Simulation summary

Calculations on rhombohedral CsPbBr₃ (space group R3̄c) (+3% biaxial strain parallel to (0001)) with PBEsol yield a mean atomic volume of 40.1 Å³ per atom. Experimentally, unstrained CsPbBr3 (Pnma) has a volume of 39.83 Å³/atom (diffraction).

Calculations on tetragonal Nb₂VSi₂ (space group P4/mbm) with MS-PBEl yield a mean atomic volume of 15.0 Å³ per atom.

With LDA, we obtain for tetragonal Ca₂HgGe (space group I4/mmm) a mean atomic volume of 23.3 Å³ per atom.

With PBEsol, we obtain for chalcopyrite CuGaTe₂ (space group I4̄2d) (+3% uniaxial strain parallel to [110]) a mean atomic volume of 27.1 Å³ per atom.

With r2SCAN, we obtain for tetragonal Zr₂NiZn (space group P4/mmm) a mean atomic volume of 17.3 Å³ per atom.

Calculations on EuSb2O4I (space group P4/mmm) with HSE06 yield a mean atomic volume of 17.5 Å³ per atom.

Calculations on cubic Hf₃TaO (space group Pm3̄m) with AM05 yield a mean atomic volume of 16.9 Å³ per atom.

Calculations on MgGaAl (space group I4mm) with r2SCAN yield a mean atomic volume of 18.1 Å³ per atom.